{"compound": "LiGaTe2 (lithium gallium telluride)", "space_group": "P3m1", "method": "r2SCAN+rVV10", "remark": "without LO-TO splitting", "highest phonon wavenumber at q = 0 (without LO–TO splitting) [1/cm]": 446, "measured": "LiGaTe2 (I-42d): highest zone-centre phonon 340 cm⁻¹ (Raman and infrared spectra)"}
{"compound": "ordered In0.25Al0.75Sb", "space_group": "R3m", "system": "using the GaAl3Sb4 cell parameters", "method": "DFT-r2SCAN", "remark": "without LO-TO splitting", "highest phonon wavenumber at q = 0 (without LO–TO splitting) [1/cm]": 344}
{"compound": "Zr2AgIn intermetallic", "space_group": "P4/mmm", "method": "DFT-HSE06", "remark": "without LO-TO splitting", "highest phonon wavenumber at q = 0 (without LO–TO splitting) [1/cm]": 179}
{"compound": "CsScTe2 (cesium scandium telluride)", "space_group": "Ama2", "method": "DFT-PBEsol", "remark": "without LO-TO splitting", "highest phonon wavenumber at q = 0 (without LO–TO splitting) [1/cm]": 315}
{"compound": "Ge3Si11", "space_group": "I-4m2", "method": "PET-OMat-S (machine-learned potential)", "remark": "without LO-TO splitting", "highest phonon wavenumber at q = 0 (without LO–TO splitting) [1/cm]": 495}
{"compound": "BaCdLa2O5 (barium cadmium lanthanum oxide)", "space_group": "Immm", "method": "DFT-r2SCAN", "remark": "without LO-TO splitting", "highest phonon wavenumber at q = 0 (without LO–TO splitting) [1/cm]": 752}
{"compound": "InB2AlN4", "space_group": "I-4", "method": "DFT-r2SCAN", "remark": "without LO-TO splitting", "highest phonon wavenumber at q = 0 (without LO–TO splitting) [1/cm]": 849}
{"compound": "BaInAlTe4 (barium indium aluminum telluride)", "space_group": "P4/nbm", "method": "DFT-r2SCAN", "remark": "without LO-TO splitting", "highest phonon wavenumber at q = 0 (without LO–TO splitting) [1/cm]": 319}
{"compound": "WIr2Ni intermetallic", "space_group": "P4/mmm", "method": "DFT-PBEsol", "remark": "without LO-TO splitting", "highest phonon wavenumber at q = 0 (without LO–TO splitting) [1/cm]": 201}
{"compound": "BeHg3Te4 (beryllium mercury telluride)", "space_group": "I-42m", "method": "PET-OMAD-S (machine-learned potential)", "remark": "without LO-TO splitting", "highest phonon wavenumber at q = 0 (without LO–TO splitting) [1/cm]": 422}
{"compound": "ordered Hf0.5Zr1.5Ag", "space_group": "P4mm", "method": "PET-OMAD-S (machine-learned potential)", "remark": "without LO-TO splitting", "highest phonon wavenumber at q = 0 (without LO–TO splitting) [1/cm]": 197}
{"compound": "PdMn8", "space_group": "I4/mmm", "method": "DFT-r2SCAN", "remark": "doubtful: a missing or small moment may come from starting with too little spin, or none; without LO-TO splitting", "highest phonon wavenumber at q = 0 (without LO–TO splitting) [1/cm]": 329}
{"compound": "RbAcTe2 (rubidium actinium telluride)", "space_group": "P6_3/mmc", "method": "DFT-PBEsol", "remark": "without LO-TO splitting", "highest phonon wavenumber at q = 0 (without LO–TO splitting) [1/cm]": 134}
{"compound": "B3 BeSe", "system": "biaxially strained by +1.2% in the (111) plane", "method": "DFT-r2SCAN", "remark": "without LO-TO splitting", "highest phonon wavenumber at q = 0 (without LO–TO splitting) [1/cm]": 490, "measured": "BeSe (F-43m): highest zone-centre phonon 501 cm⁻¹ (film, Raman scattering)"}
{"compound": "ZnHgSn2O6 (zinc mercury tin oxide)", "space_group": "R3", "system": "using the ZnHgPb2O6 cell parameters", "method": "DFT-r2SCAN", "remark": "without LO-TO splitting", "highest phonon wavenumber at q = 0 (without LO–TO splitting) [1/cm]": 591}
{"compound": "ordered InSb0.75P0.25", "space_group": "Cm", "system": "uniaxial strain ε = -1% along [001]", "method": "DFT-PBEsol", "remark": "without LO-TO splitting", "highest phonon wavenumber at q = 0 (without LO–TO splitting) [1/cm]": 284}